Calculations on Zr3TiO8 in I-42m with PBE+SOC yield a calculated band gap of 3.41 eV.

With HSE06@PBE, we obtain for ordered ZnSe0.5Te0.5 in P3m1 (+1% uniaxial strain along [0001]) a calculated band gap of 1.19 eV. Experiment gives unstrained ZnSe0.5Te0.5 (alloy, F-43m) a band gap of 2.3 eV.

With PBE+D3(BJ), we obtain for ordered Mg0.5Zn0.5O in P3m1 (at 10 GPa) a calculated band gap of 1.65 eV. Experiment gives Mg0.5Zn0.5O (alloy, P63mc) a band gap of 4.5 eV (film).

Calculations on zinc-blende CdO (+1% biaxial strain in the (110) plane) with DFT (PBE) yield a calculated band gap of 0.00 eV. As measured, unstrained CdO (rocksalt, Fm-3m) has a band gap of 0.84 eV (300 K, indirect).

With PBE+U, we obtain for La2MnHfO6 in P4/mmm (at 3 GPa) a calculated band gap of 0.00 eV.

Calculations on α-quartz SiO2 in P3221 (at 1.5 GPa) with GW (G₀W₀@PBE) yield a calculated band gap of 8.95 eV. In experiments on SiO2 (quartz, P3121) at ambient pressure, the band gap is 9.0 eV (approximate).

Calculations on RbNbF3 in Pm-3m (+2.4% uniaxial strain along [110], other dimensions held) with DFT (PBE) yield a calculated band gap of 0.00 eV.

With AM05, we obtain for SnSeO4 in Pnma a calculated band gap of 2.66 eV.

Calculations on SrPtAs in P63/mmc (-1.2% uniaxial strain along [1-100]) with DFT (PBE) yield a calculated band gap of 0.00 eV. Measurements on unstrained SrPtAs (P63/mmc) find a band gap of 0 eV (a metal, no gap).

Calculations on YbTlSSe in R3m with r2SCAN meta-GGA (remark: 4f levels left out) yield a calculated band gap of 0.00 eV.

With HSE06@PBE, we obtain for ordered Si0.5Ge2.5N4 in R-3m a calculated band gap of 3.37 eV.

Calculations on In3AlAs4 in P3m1 with B3LYP yield a calculated band gap of 1.19 eV.

With r2SCAN+D3(BJ), we obtain for GaAl2B3N6 in Cm (+0.75% uniaxial strain along [010]) a calculated band gap of 2.11 eV.

With DFT (PBE), we obtain for HfSi4CGe4 in R3m a calculated band gap of 0.00 eV.

With GW (G₀W₀@PBEsol), we obtain for orthorhombic CaCl2 in Pnnm (+2% biaxial strain in the (100) plane) a calculated band gap of 8.21 eV. As measured, unstrained CaCl2 (Pnnm) has a band gap of 10.5 eV (single crystal, XPS and quantum yield).

Calculations on InAlO3 in P63/mmc with r2SCAN meta-GGA yield a calculated band gap of 3.04 eV.